First-principles data

- Ag5SnSe6 in C2/m: PBEsol (remark: without LO-TO splitting) top optical phonon 189 cm-1
- Nb2Ir9Rh in P4/mmm, tetragonal, cobalt dopant on a rhodium site, 1-in-4 replacement: PBEsol (remark: doubtful) net spin moment of the cell 2.283 μB, largest spin moment on one atom 1.756 μB
- BaBr2F8 in I-4, tetragonal, neutral missing barium atom (12-fold site), cell size N_atoms = 44: r2SCAN mean outward shift of the defect site's first shell of neighbours 0.302 Å, largest shift of a host atom 0.502 Å
- H4NI in P4/nmm, tetragonal: GLLB-SC (remark: doubtful) hole mass (harmonic mean over directions) 1.790 m_e
- ZrS2 in Fd-3m, (001) surface, 7.7 Å film: HSE06 calculated smallest direct gap 1.440 eV
- NbRu2Fe in P4/mmm, tetragonal: PBEsol density of states within about 0.2 eV of the Fermi level 0.762 states/eV per atom, mean Fermi velocity 3.203 10⁵ m/s, spin polarisation near the Fermi level -44.50 %, shear modulus (Hill average) 94.23 GPa, Young's modulus (Hill average) 250.4 GPa, elastic constant C11 353.5 GPa
- La2Au4Al3Si in P-4m2, tetragonal: WC density of states within about 0.4 eV of the Fermi level 0.512 states/eV per atom
- Mg5PtZn4 in P4/mmm: r2SCAN density of states within about 0.4 eV of the Fermi level 0.277 states/eV per atom
- CsGaSe2 in C2/c, monoclinic, tin dopant on a gallium site, 1-in-8 replacement: HSE06 calculated widest gap near the Fermi level 1.752 eV, calculated gap between filled and empty levels 0.000 eV
- cotunnite HfO2 in Pnma, orthorhombic: HISS+SOC calculated smallest direct gap 5.790 eV; vs observed: HfO2 (monoclinic, P21/c): smallest direct gap 5.61 eV (powder, 300 K, diffuse reflectance)
- Sc2AsSe in R-3m, rhombohedral, (11-20)-oriented surface, 3.8 Å thick film: r2SCAN+SOC work function 3.34 eV
- A-type Y2O3, (10-11)-oriented surface, 22.1 Å thick film: PBEsol surface energy 1.98 J/m2; vs observed: Y2O3 (cubic, Ia-3): mean surface energy 1.66 J/m² (surface enthalpy)
- BaIr2Sn2 in P4/nmm, tetragonal: HSE06 density of states within about 0.2 eV of the Fermi level 0.448 states/eV per atom
- Ba2ZnNAs in P21/m, monoclinic: HISS calculated band gap 1.60 eV
- CaAuSb in P63mc: r2SCAN (remark: without LO-TO splitting) top optical phonon 212 cm-1
- Mg2TaPt3 in P4/mmm: rev-vdW-DF2 density of states within about 0.4 eV of the Fermi level 0.422 states/eV per atom
- PdNi2B in Cmcm, orthorhombic, (001)-oriented surface, 10.0 Å thick film: HSE06 work function 4.06 eV
- Zr2AlSi2, (100) surface slab, approximately 8 Å thick, indexed in the ordered unit cell, with In on the outermost Al sites: PBEsol+D3(BJ)-ATM density of states within about 0.2 eV of the Fermi level 0.600 states/eV per atom
- Fe4Co5 in I4/mmm, tetragonal, (100)-oriented surface, 8.4 Å thick film: LDA work function 4.03 eV
- orthorhombic BaSi2 in Pnma, Fe substituting for Si (site 1 of 3), 1 in 32: r2SCAN+rVV10 net spin moment of the cell 4 μB, largest spin moment on one atom 2.974 μB
- BaInGaO4 in Imma: r2SCAN mean electron mass 0.30 m_e
- BaGd2O4 in Fd-3m, cubic: PBEsol largest spin moment on one atom 6.854 μB
- Ba2Zn4In3Sn in C222, orthorhombic, gallium dopant on a zinc site (site 2 of 3), 1-in-12 replacement: optB88-vdW (remark: doubtful: it includes the strain energy of another functional's geometry) substitution energy -0.22 eV
- Hf2TaSe6 in R-3, rhombohedral, two-dimensional (2D) nanosheet, 2 layers thick: rVV10 work function 5.06 eV
- InNbO3 in R-3, sheet, 4 layers: HSE12 ionization energy 4.37 eV
- Co2GaGe2 in P-3m1, trigonal: LDA (remark: without LO-TO splitting) top optical phonon 309 cm-1
- ZrNiAl-type LaPdSn, (10-10)-oriented surface, 13.1 Å thick film: HSE06 calculated band gap 0.00 eV
- Fe3PtNi3 in I4mm, tetragonal: PBEsol lattice constant a 2.558 Å, lattice constant c 24.75 Å
- Pb2HgO2Cl2 in C2/m, monoclinic, (010)-oriented surface, 5.8 Å thick film: SevenNet-l3i5 (machine-learned potential) surface energy 0.29 J/m2
- body-centered cubic Au, titanium on a lattice site, 1-in-32 replacement: BEEF-vdW density of states within about 0.4 eV of the Fermi level 0.317 states/eV per atom
- TiS3 in P21/m, monoclinic, cobalt dopant on a titanium site, 1-in-8 replacement: r2SCAN+rVV10 net spin moment of the cell 1 μB, largest spin moment on one atom 1.165 μB
- Cd2Zn3STe4 in R3m, rhombohedral, (11-20)-oriented surface, 6.5 Å thick film: HISS calculated band gap 2.84 eV